Simulation summary

According to r2SCAN, an O-on-C substitution (site 2 of 8) in ordered Ta0.5Nb0.5C in #160 (O doping level: 4.17%) has a lattice constant a of 3.168 Å, a lattice constant c of 62.02 Å, a mean distance from the doped site to its 6 nearest neighbours of 2.400 Å and a change in volume per atom of 0.421 %.
At the PET-MAD-S 1.6 (machine-learned potential) level, PtMg2Sr in #63 shows a bulk modulus of 38 GPa.
According to HSE06, Ga6P2As3Sb in #8 has an energy of formation of -0.4 eV/atom.
According to r2SCAN, VCa3N3 in #63 has a volume of 16 Å³/atom. As measured, VCa3N3 (Cmcm) has a volume of 16.02 Å³/atom (diffraction).
According to r2SCAN, W2GeSi3 in P21/m has a lattice constant a of 4.563 Å, a lattice constant b of 4.584 Å, a lattice constant c of 7.930 Å, a density of 10.51 g/cm³, a mean distance to the nearest neighbour of 2.594 Å and a β of the conventional cell of 90.28 °.
According to r2SCAN, Rh3Cr in #221 has a density of states within about 0.4 eV of the Fermi level of 0.959 states/eV per atom, a spin polarisation near the Fermi level of 22.88 % and a largest spin moment on one atom of 2.932 μB.
At the r2SCAN+D3(BJ) level, a Cd-on-Zn substitution (site 2 of 2) in ZnSbN in #8 (site fraction 1/10) (remark: doubtful: the cell isn't fully relaxed) shows a density of states within about 0.4 eV of the Fermi level of 0.171 states/eV per atom.
At the LDA level, MnTl2Br4Cl2 in #139 shows an energy of formation of -1.0 eV/atom.
According to MACE-MPA-0 (machine-learned potential), CoNiAl2 in P4/mmm has a volume of 12 Å³/atom.
At the HSE06 level, the (100) face of IrRu3Hf4 in #139 (6.8 Å slab) (remark: doubtful: it includes the strain energy of another functional's geometry) shows a surface energy of 2.3 J/m2.
According to HSE06, zirconium germanate in #88 has a shear modulus (Hill average) of 99.55 GPa, a Young's modulus (Hill average) of 261.2 GPa, an elastic constant C11 of 429.7 GPa, an elastic constant C12 of 181.9 GPa, an elastic constant C13 of 141.0 GPa and an elastic constant C33 of 323.9 GPa.
At the PET-OMat-S (machine-learned potential) level, the (010) face of Al3Cu2CoZrSc2 in #38 (17.0 Å slab) shows a surface energy of 1.4 J/m2.
According to HSE06, TiVCrMn in P4mm has a calculated band gap of 0.0 eV.
According to r2SCAN, Au substituting for Ga in spinel ZnGa2O4 in Fd-3m (12.5% Au) (remark: doubtful: two programs disagree under PBEsol) has a net spin moment of the cell of 2 μB and a largest spin moment on one atom of 0.884 μB.
At the r2SCAN+D3(BJ)-ATM level, a C-on-O substitution (site 1 of 4) in Ga4CaO7 in #15 (site fraction 1/14) shows a net spin moment of the cell of 2 μB and a largest spin moment on one atom of 1.086 μB.
At the WC level, the (110) face of lithium magnesium nitride in #216 (7.0 Å slab) shows an electron affinity of 2.4 eV.
At the PBEsol level, Sn2InAg in #123 shows an energy of formation of 0.0 eV/atom.
According to AM05, Ga substituting for Nb in InNbO4 in P2/c (1 in 4) (remark: doubtful: it includes the strain energy of another functional's geometry) has a substitution energy of 7.3 eV.
At the BEEF-vdW level, W4BaO12 in #229 (remark: doubtful: the k-mesh, or the interpolation on it, may be too coarse) shows a density of states within about 0.4 eV of the Fermi level of 0.170 states/eV per atom.
According to HSE06, the (100) face of Pt3Fe2 in #43 (9.2 Å slab) has a calculated band gap of 0.0 eV.
According to PBEsol, ZnSr2PAs in #36 has a bulk modulus of 50 GPa.
According to WC, OsGe in #198 has a median energy of the optical transitions of 2.333 eV.
According to vdW-DF2, a Sc-on-Ag substitution in tetragonal silver indium diselenide (site fraction 1/10) (remark: doubtful: it includes the strain energy of another functional's geometry) has a substitution energy of -2.3 eV.
At the MS-PBEl level, the (111) face of L12 titanium trialuminide (9.1 Å slab) (remark: doubtful: it includes the strain energy of another functional's geometry) shows a surface energy of 1.0 J/m2.